Simulation summary

We ran r2SCAN on rhombohedral HgSnSe [R3m] and found that its r2SCAN-calculated gap in the absence of spin-orbit effects is 1.48 eV.
We ran r2SCAN on orthorhombic CaAg2SiSe4 [I222] and found that its r2SCAN-calculated gap in the absence of spin-orbit effects is 0.38 eV.
We ran r2SCAN on Sn2Se3S [Pm] and found that its r2SCAN-calculated gap in the absence of spin-orbit effects is 1.00 eV.
When triclinic C32H22O2 [P-1] is calculated with r2SCAN, the r2SCAN-calculated gap in the absence of spin-orbit effects is 1.40 eV.
When cubic ordered FrIn0.5Ga0.5I3 [Fm-3m] is calculated with r2SCAN, the r2SCAN-calculated gap in the absence of spin-orbit effects is 0.23 eV.
Experimentally, BaNb2O6 (C2221) has a band gap of 3.77 eV (powder, diffuse reflectance). When BaNb2O6 [C2221] is calculated with r2SCAN, the r2SCAN-calculated gap in the absence of spin-orbit effects is 3.45 eV.
Experimentally, Ba2YNbO6 (Fm-3m) has a band gap of 3.8 eV (powder, diffuse reflectance). We ran r2SCAN on tetragonal Ba2YNbO6 [I4/m] and found that its r2SCAN-calculated gap in the absence of spin-orbit effects is 3.60 eV.
We ran r2SCAN on triclinic C30H32N2O8 [P-1] and found that its r2SCAN-calculated gap in the absence of spin-orbit effects is 2.43 eV.
When rhombohedral CaSn(SO4)3 [R3c] is calculated with r2SCAN, the r2SCAN-calculated gap in the absence of spin-orbit effects is 3.53 eV.
When orthorhombic C3H12F3N [Pnma] is calculated with r2SCAN, the r2SCAN-calculated gap in the absence of spin-orbit effects is 8.20 eV.
We ran r2SCAN on orthorhombic NaLa4AuO8 [Cmmm] and found that its r2SCAN-calculated gap in the absence of spin-orbit effects is 2.46 eV.
When monoclinic KNH2SeO3 [P2_1/c] is calculated with r2SCAN, the r2SCAN-calculated gap in the absence of spin-orbit effects is 4.67 eV.
We ran r2SCAN on tetragonal AgTeOF3 [P4_2/n] and found that its r2SCAN-calculated gap in the absence of spin-orbit effects is 3.33 eV.
We ran r2SCAN on C12H10N4O2 [C2/c] and found that its r2SCAN-calculated gap in the absence of spin-orbit effects is 3.53 eV.
We ran r2SCAN on trigonal TlPbYBr6 [P-31c] and found that its r2SCAN-calculated gap in the absence of spin-orbit effects is 3.91 eV.
We ran r2SCAN on cubic LiNbCoGa [F-43m] and found that its r2SCAN-calculated gap in the absence of spin-orbit effects is 1.05 eV.